Computed values

r²SCAN predicts that Ta2NiSi2 in C2/m, No. 12 has a density ρ of 11.33 g cm⁻³, an energy above the lowest-energy combination of other phases of -4 meV atom⁻¹, a cohesive energy per atom of 6.65 eV per atom and a N(E_F) of 0.14 per eV per atom.
r2SCAN+U predicts that NeFe2F6 in Fm-3m, No. 225 has a magnetic moment of 0.0 Bohr magnetons per atom.
HSE06 predicts that double perovskite Sr2FeMoO6 in I4/mmm, No. 139 has an electronic band gap at the HSE06 level of 0.00 eV. In experiments on Sr2FeMoO6 (I4/mmm), the band gap is 0 eV (a metal, no gap).
HSE06 predicts that BaPd4Se6 in C2/m, No. 12 has a calculated band gap E_g of 0.5 eV.